Calculated properties

| formula | symmetry | case | functional | remark | result | expt. |
|---|---|---|---|---|---|---|
| wurtzite GeC | - | under biaxial strain of -1.5% in the (0001) plane | LDA | - | volume 11 Å³/atom | - |
| Ga5Al3Se5S3 | P3m1 | - | GLLB-SC | - | hole mass (harmonic mean over directions) 0.673 m_e | - |
| C4H4N6O5 | P2_1/c | - | rVV10 | - | volume 10 Å³/atom | volume 9.84 Å³/atom (294 K, diffraction) |
| Fe2IrZn | Cmmm | spins up-up-down | HSE06 | doubtful | energy relative to the parallel start 109.7 meV per Fe atom | - |